Computed values

Calculations on aluminium nitride with PBE+D3 (remark: without LO-TO splitting) yield a highest Γ-point phonon frequency of 722 cm-1. Experimentally, AlN (F-43m) has a highest zone-centre phonon of 646 cm⁻¹ (film, infrared spectroscopic ellipsometry).
Calculations on defect chalcopyrite mercury selenogallate in I-4, #82 with HSE06, corrected for spin-orbit coupling yield a calculated direct band gap of 1.71 eV. In the lab, HgGa2Se4 (I-4) shows a smallest direct gap of 1.95 eV (thiogallate, 300 K, optical).
With r2SCANh, we obtain for wakefieldite (yttrium vanadate) a formation energy from the elements of -3.31 eV/atom.
With r2SCAN0, we obtain for orthorhombic KV2O4(IO3)3 in Ima2, #46 a calculated E_gap of 3.85 eV.
With r2SCAN0, we obtain for BaZnF4 in Cmc21 a calculated E_gap of 8.42 eV.
With r2SCAN+D4, we obtain for monoclinic titanium trisulphide in P21/m, #11 a cell volume per atom of 18.7 Å^3/atom. Experimentally, it has a volume of 18.12 Å³/atom (293 K, diffraction).
Calculations on β-cesium sulphate with revTPSS yield a lattice parameter along the a axis of 8.447 angstrom, a unit-cell parameter b of 6.272 angstrom and a lattice parameter c of 11.017 angstrom. Experimentally, it has a = 6.26 Å (oP28, on the paper's own axes).
Calculations on monoclinic dipotassium trimolybdate in C2/c, #15 with revPBE (remark: it relaxed far from the starting structure) yield a calculated direct band gap of 3.46 eV.
Calculations on BSb in F-43m with vdW-DF2 yield a formation energy from the elements of 0.45 eV/atom.
Calculations on cubic ytterbium(III) phosphide in Fm-3m, #225 with BLYP yield an Yb spin magnetic moment ms of 0.00 μ_B. When it is measured, the ordered moment is 0.79 μB (for Yb).
Calculations on Tl2Hg3Te4 in C2/c (on the r2SCAN+rVV10 structure) with G0W0 from PBE yield a calculated E_gap of 1.22 eV. Experiment gives it an optical gap of 0.9 eV (at an unstated temperature).
Calculations on rock-salt ytterbium(II) selenide with r2SCANh yield a formation energy from the elements of -2.33 eV/atom. In the lab, YbSe (Fm-3m) shows a formation enthalpy of -443.9 kJ/mol, or -2.3004 eV/atom (298 K).
Calculations on Ca2CuO3 in Immm with r2SCAN meta-GGA yield a Cu spin magnetic moment ms of 0.47 μ_B. Experiment gives it an ordered moment of 0.09 μB (quasi one-dimensional corner-sharing Cu-O chain structure, single crystal, for Cu, zero-field muon spin relaxation).
Calculations on ZrW2O8 in P213 with optB86b-vdW yield a formation energy from the elements of -2.57 eV/atom.
Calculations on B2 TmZn with PBE0 yield a lattice parameter along the a axis of 3.523 angstrom. Measurements on it find a = 3.515 Å (CsCl type, X-ray powder diffraction).
With HSE06 hybrid DFT, we obtain for CdI2-type titanium(II) chloride a formation energy from the elements of -1.83 eV/atom. As measured, it has a formation enthalpy of -515 kJ/mol (CdI2 type).
Calculations on orthorhombic Cs2CuNbSe4 in Fddd, #70 with r2SCAN-L yield a formation energy from the elements of -1.13 eV/atom.
With SCAN, we obtain for β-KBiSe2 a formation energy from the elements of -0.83 eV/atom.
Calculations on O'3-NaNiO2 in C2/m with r2SCAN+rVV10 yield a cohesive energy (Ec) of 4.38 eV/atom.
With GLLB-SC, we obtain for orthorhombic Ga2Sn2S5 in Pna21, #33 (at the r2SCAN geometry) a calculated direct band gap of 2.89 eV.
Calculations on MoSi2-type Hf2Cu with LAK yield a cell volume per atom of 19.4 Å^3/atom. In experiments on it, the volume is 18.64 Å³/atom (diffraction).
Calculations on perovskite potassium trifluorocobaltate(II) with PET-OMat, Reuss's bound at 300 K, on a structure that the potential relaxed and DFT didn't yield a bulk modulus B of 64 GPa. In experiments on KCoF3 (Pm-3m), the bulk modulus is 76.49 GPa (perovskite, 298 K, isothermal, ultrasonic pulse).
With HSE06+D3, we obtain for cubic ZnSc2S4 in Fd-3m, #227 a calculated E_gap of 1.51 eV. Experiment gives it an optical gap of 2.1 eV (at 300 K, by optical measurement).
With LAK, we obtain for Cs2AgBiCl6 double perovskite in Fm-3m a calculated direct band gap of 3.47 eV.
Calculations on monoclinic K3Nb2AsSe11 in Cc, #9 with optB88-vdW yield a cell volume per atom of 27.9 Å^3/atom. Experiment gives K3Nb2AsSe11 (Cc) a volume of 27.76 Å³/atom (diffraction).
Calculations on tetragonal spinel lithium zinc niobate with HSEsol yield a calculated E_gap of 4.62 eV.
Calculations on Cs2CdSn3Se8 in P212121 with BEEF-vdW yield a formation energy from the elements of -0.70 eV/atom.
Calculations on orthorhombic europic fluoride with RPBE (remark: it relaxed far from the starting structure) yield a lattice parameter along the a axis of 6.424 angstrom, a unit-cell parameter b of 7.174 angstrom and a lattice parameter c of 5.175 angstrom. Experimentally, EuF3 (Pnma) has a = 6.623, b = 7.018, c = 4.396 Å (293 K, X-ray diffraction, on the paper's own axes).
With HSE06 hybrid DFT, we obtain for karrooite (MgTi2O5) in Cmcm a calculated E_gap of 4.55 eV. When it is measured, the band gap is 3.4 eV (pseudobrookite).
With r2SCAN, at 300 K with vibrations, we obtain for cubic BAs in F-43m a cell volume per atom of 13.8 Å^3/atom. As measured, BAs (F-43m) has a volume of 13.63 Å³/atom (diffraction).
Calculations on monoclinic molybdenum(IV) oxide in P21/c, #14 with revTPSS yield a calculated E_gap of 0.00 eV.
Calculations on orthorhombic gadolinium scandium oxide in Pnma, #62 with DFT (PBEsol) yield a high-frequency dielectric constant of 5.06.